Calculated properties

Compound & Space group & System & Theory & Mean atomic volume [Å3/atom] & experiment \\
\hline
1:2 ordered perovskite Ba$_3$MgNb$_2$O$_9$ & - & [0001] axis strained uniaxially by -2.4% & r2SCAN & 13.5 & unstrained Ba3MgNb2O9 (P-3m1): volume 13.65 Å³/atom (diffraction) \\
Cd2HgS3 & P3m1 & - & MACE-MPA-0 (machine-learned potential) & 26.6 & - \\
hexagonal MoP & - & [0001] axis strained uniaxially by -2.4% & r2SCAN & 14.3 & unstrained MoP (P-6m2): volume 14.35 Å³/atom (diffraction) \\
ordered In$_{0.5}$Al$_{0.5}$N & R3m & [0001] axis strained uniaxially by -0.8% & revTPSS & 13.0 & - \\
Se & P3$_1$21 & - & PET-OMat-S+D3(BJ) (machine-learned potential) & 25.3 & volume 27.10 Å³/atom (diffraction) \\
ordered Si$_{0.5}$Ge$_{0.5}$ & P3m1 & - & PBE & 22.1 & - \\
stishovite (SiO$_2$) & - & [110] axis strained uniaxially by +1.5% & BKS (force field) & 7.7 & unstrained SiO2 (P42/mnm): volume 7.77 Å³/atom (diffraction) \\
lead niobium zirconium oxide Pb$_2$NbZrO$_6$ & P4/mmm & - & PET-MAD-S 1.6 (machine-learned potential) & 13.8 & - \\